Compound	Symmetry	Case	Method	Remark	Cell volume per atom [A^3/atom]	experiment
CsC8	Fddd	-	RPBE	-	14.9	-
Ba2ZrTiO6	P4mm	-3% (110) biaxial strain	rigid-ion Morse (force field)	doubtful	13.3	-
WC-type VC	-	-	DFT (LDA)	-	8.8	VC (Fm-3m): volume = 9.14 Å³/atom (diffraction)
PbTaCSn	P3m1	-	PET-OMat-S (machine-learned potential)	-	21.6	-